AgInAl₄Se₈ (F-43m, #216) / HSE06 / Heyd–Scuseria–Ernzerhof (HSE06) bulk modulus B: 70 GPa / HSE06 shear modulus G: 26 GPa / Young's modulus E from the HSE06 hybrid functional: 69 GPa
cubic lanthanum aluminate / HSE06 / Heyd–Scuseria–Ernzerhof (HSE06) bulk modulus B: 213 GPa / HSE06 shear modulus G: 145 GPa / Young's modulus E from the HSE06 hybrid functional: 354 GPa; vs measured: LaAlO3 (R-3c): bulk modulus 195.8 GPa (average of Carpenter et al.'s measured elastic constants)